First-principles data

Compound & Space group & System & Functional & Remark & Result & observed \\
\hline
Sn2SiN4 & P21/m & - & GGA-PBEsol & doubtful: two programs disagree under PBEsol & formation enthalpy -0.18 eV per atom & - \\
hexagonal MoRu & P$\bar{6}$m2, hexagonal & - & r²SCAN+SOC & - & near-Fermi-level density of states (DOS, window half-width ≈ 0.2 eV) 0.844 states/eV per atom; avg. Fermi velocity v$_{F}$ 5.238 10⁵ m/s & - \\
hexagonal barium nickel trioxide & P6$_{3}$mc, hexagonal & uniaxial [11$\bar{2}$0] strain of -3% & GGA-PBEsol & - & unit-cell edge length a 5.591 angstrom; unit cell dimension c 4.799 angstrom; density 6.372 g/cm3; average nearest-neighbor distance 2.036 angstrom; shortest Ba nearest-neighbour distance 2.719 angstrom; maximum distance from Ba to its first-shell neighbors 3.509 angstrom & unstrained BaNiO3 (P63mc): a = 5.631, c = 4.808 Å (diffraction) \\
rhombohedral MgGe$_{2}$ & R$\bar{3}$m, rhombohedral & - & r²SCAN & - & near-Fermi-level density of states (DOS, window half-width ≈ 0.2 eV) 0.234 states/eV per atom; avg. Fermi velocity v$_{F}$ 7.608 10⁵ m/s; Voigt–Reuss–Hill shear modulus 32.46 GPa; isotropic Young's modulus in the Voigt–Reuss–Hill (VRH) scheme 82.36 GPa; C11 115.4 GPa; C12 28.89 GPa & - \\
orthorhombic KSnH & Ama2, orthorhombic & (001) in-plane biaxial strain of -1% & GGA-PBEsol & - & E(ε) − E(0) 0.733 meV/atom; half-trace of the in-plane stress tensor (compression negative) -0.388 GPa & - \\
tetragonal SrAlN & P4/nmm, tetragonal & - & WC & - & calculated energy gap 0.00 eV & - \\
hcp elemental gallium & - & - & GGA-PBEsol & - & near-Fermi-level density of states (DOS, window half-width ≈ 0.2 eV) 0.385 states/eV per atom; avg. Fermi velocity v$_{F}$ 15.79 10⁵ m/s; C11 72.02 GPa; C12 63.70 GPa; C13 43.97 GPa; C33 73.84 GPa & - \\
triclinic CrBr$_{2}$Cl & P1, triclinic & - & DD-r²SCANH & - & net spin moment 0.75 Bohr magnetons per atom & - \\
orthorhombic W$_{2}$Ta & Cmcm, orthorhombic & - & MACE-MPA-0 (machine-learned potential) & without LO-TO splitting & maximum zone-center phonon frequency (no LO-TO splitting) 194 cm^-1 & - \\
Pb2SSe & I41/amd & - & GGA-PBEsol & - & formation enthalpy -0.54 eV per atom & - \\
Zr4TiCu & P4/mmm & - & GGA-PBEsol & - & lowest zone-centre optic mode frequency (negative when imaginary) 69.95 cm^-1 & - \\
tetragonal AgBiOTe & P4/nmm, tetragonal & - & LDA & - & near-Fermi-level density of states (DOS, window half-width ≈ 0.2 eV) 0.067 states/eV per atom & - \\
orthorhombic YHfZr$_{2}$ & Cmmm, orthorhombic & - & HSE & - & calculated energy gap 0.00 eV & - \\
monoclinic TaIr$_{5}$ & P2/m, monoclinic & - & WC & - & near-Fermi-level density of states (DOS, window half-width ≈ 0.4 eV) 0.678 states/eV per atom & - \\
monoclinic Na$_{2}$LiN$_{9}$ & C2/m, monoclinic & - & GGA-PBEsol & - & average electron effective mass 1.30 m_0 & - \\
tetragonal BaAg$_{2}$O$_{2}$ & I4$_{1}$/amd, tetragonal & - & r²SCAN & - & density 6.898 g/cm3; average nearest-neighbor distance 2.178 angstrom; unit-cell edge length a 5.856 angstrom; unit cell dimension c 10.81 angstrom; Ag-site bond length averaged over the 2 nearest neighbours 2.078 angstrom & - \\
Au2AsPO8 & C2 & - & rMGGAC & - & average electron effective mass 3.28 m_0 & - \\
monoclinic HgPtCl$_{6}$ & C2/m, monoclinic & uniaxial [001] strain of +1.5% & MACE-MPA-0+D3(BJ) (machine-learned potential) & - & atomic volume 25.2 A^3/atom & - \\
sphalerite zinc monoselenide & - & - & r²SCAN & - & average lattice thermal conductivity at 300 K 20.44 W/(m·K); orientation-averaged phonon thermal conductivity at 300 K for isotopically pure material 21.69 W/(m·K) & thermal conductivity 18 W/(m K) (300 K, CVD material) \\
orthorhombic Zr$_{2}$Ru$_{3}$GeSi$_{3}$ & Amm2, orthorhombic & - & GGA-PBEsol & - & calculated energy gap 0.00 eV & - \\
cubic NiIn$_{2}$ & Fm$\bar{3}$m, cubic & (001) in-plane biaxial strain of +1% & GGA-PBEsol & - & near-Fermi-level density of states (DOS, window half-width ≈ 0.2 eV) 0.445 states/eV per atom; avg. Fermi velocity v$_{F}$ 9.642 10⁵ m/s; E(ε) − E(0) 2.044 meV/atom; half-trace of the in-plane stress tensor (compression negative) 1.629 GPa & - \\
Co2SbAsSe2 & P21 & - & PBEsol+U & - & direction-averaged hole mass m$_{h}$ (harmonic mean) 0.315 m_0 & - \\
trigonal KAgSnCl$_{6}$ & P312, trigonal & - & r²SCAN & without LO-TO splitting & maximum zone-center phonon frequency (no LO-TO splitting) 297 cm^-1 & - \\
tetragonal Ba$_{2}$YAgO$_{4}$ & P4/mmm, tetragonal & - & vdW-DF3-opt1 & - & direction-averaged hole mass m$_{h}$ (harmonic mean) 0.807 m_0; C11 172.3 GPa; C12 33.64 GPa; C13 32.30 GPa; C33 206.0 GPa & - \\